First-principles data

crystal, space group, case, theory, remark, result, lab value
Fe2GaAs, #4, ε_biax = -2% in the (001) plane, DFT-LDA, -, calculated band gap E_g 0.00 eV, -
ReVS4, #187, -, PBE+D3(BJ), -, average DOS within approximately ±0.2 eV of the Fermi level 0.896 states/eV per atom, -
EuGe2-type CaSi2, -, -, revPBE, -, atomic volume 21.9 A^3/atom, volume 22.25 Å³/atom (diffraction)
CaNi2Cd3, #63, -, DFT (PBE), -, enthalpy of formation -0.12 eV per atom, -
zinc blende ZnS, #216, -, DFT (PBEsol), -, relative energy E_rel vs. the P63mc (form 1) polymorph -1.49 meV atom⁻¹, -
InGa3Te4, #156, ε_biax = -1% in the (0001) plane, PBE+D3(BJ), -, lattice strain perpendicular to the (0001) planes 0.568 %, -
monoclinic NaOH, P21/m, +2.25% biaxial strain in the (010) plane, CHGNet 0.3.0 (machine-learned potential), doubtful, E(ε) − E(0) 1.331 meV atom⁻¹; mean in-plane stress (negative in compression) 0.749 GPa, -
In3AlO6, #155, -, DFT (PBEsol), -, m_e* 0.20 mₑ, -
YScSi2O7, #5, uniaxial [100] strain of -1%, hybrid DFT (HSE06), -, calculated smallest valence-to-conduction band gap at the same k-point 6.857 eV, -
Na2GaAlO4, #12, -, DFT (PBEsol), -, calculated band gap E_g 3.77 eV, -
SiSn, Pmma, -, DFT (PBEsol), -, lowest optical-branch frequency at the BZ center (negative for an imaginary mode) 37.68 cm-1, -
Mg3S2Se, P3m1, -, r2SCAN0+D4, -, calculated band gap E_g 4.64 eV, -
Mg3SbBi, #156, ε_biax = -0.8% in the (0001) plane, DFT (PBEsol), -, E(ε) − E(0) 1.013 meV atom⁻¹; mean in-plane stress (negative in compression) -0.775 GPa, -
Zr2TiSiO8, #119, ε_biax = +1% in the (001) plane, rigid-ion Morse (force field), -, atomic volume 11.8 A^3/atom, -
Ba2CrOF6, #9, -, PBE+U, -, "calculated gap between occupied and unoccupied bands at the sampled k-points (may overestimate the band gap, reported as 0 below 0.1 eV) 0.62 eV", -
W2Se3S, -, "sheet, +1% biaxial strain in its plane", r2SCAN+rVV10, -, calculated band gap E_g 1.63 eV, -
InBPSb, #25, -, DFT-LDA, -, enthalpy of formation 0.17 eV per atom, -
Ga4Sn3Ge, I-42m, -, DFT-LDA, doubtful, average DOS within approximately ±0.2 eV of the Fermi level 0.440 states/eV per atom, -
Hf2ZrTiN4, Cm, +1.5% biaxial strain in the (001) plane, DFT-LDA, -, longest Hf bond length in the first coordination shell 2.255 Å; lattice strain perpendicular to the (001) planes -1.006 %, -
FeCu, R-3m, -, DFT (PBEsol), -, enthalpy of formation 0.16 eV per atom, "FeCu (alloy, Fm-3m): formation enthalpy 25.99 kJ/mol, or 0.1347 eV/atom (DSC heat of decomposition into Fe and Cu)"
InGaO3, #161, ε_biax = -1.6% in the (11-20) plane, DFT (r2SCAN), -, atomic volume 10.8 A^3/atom, unstrained InGaO3 (P63/mmc): volume 11.42 Å³/atom (diffraction)
LaBiFe2O6, #146, FM, HSE03, -, largest single-site spin moment (m_max) 4.238 μ_B, -
ZrCl4, #13, under 6 GPa, GLLB-SC, -, calculated band gap E_g 5.15 eV, -
Pb2BrI3, #156, -, DFT-LDA, -, calculated smallest valence-to-conduction band gap at the same k-point 2.030 eV, -
Sr2HfTiO6, #25, ε_biax = -1.5% in the (001) plane, DFT (PBEsol), -, E(ε) − E(0) 6.400 meV atom⁻¹; mean in-plane stress (negative in compression) -4.997 GPa, -
Pr2SnAu2, #127, -, PET-OMat-S (machine-learned potential), -, arithmetic mean of the Voigt and Reuss shear moduli 26.32 GPa; VRH Young's modulus 69.93 GPa; C11 96.12 GPa; C12 49.88 GPa; C13 55.16 GPa; C33 99.14 GPa, -
GeSe, -, "2D sheet, ε_biax = +3% in plane", r2SCAN+rVV10, -, ionisation energy 4.82 eV, -
K3NaCr2O8, P-3m1, -, DFT (PBE), -, atomic volume 16.7 A^3/atom, volume 15.97 Å³/atom (diffraction)
LiPbFe2F9, C2/c, -, PBE+U, -, largest single-site spin moment (m_max) 4.420 μ_B, -
K2TaNbO6, P4/mmm, -2.4% uniaxial strain along [001], hybrid DFT (HSE06), -, calculated band gap E_g 2.82 eV, unstrained KTa0.5Nb0.5O3 (alloy): band gap 3.6 eV
Sr2ZnN2, #139, "+2% biaxial strain in (100), no Poisson relaxation", DFT-LDA, -, m_e* 0.31 mₑ, -
WMoS4, #51, -, rev-vdW-DF2, -, m_e* 0.62 mₑ, -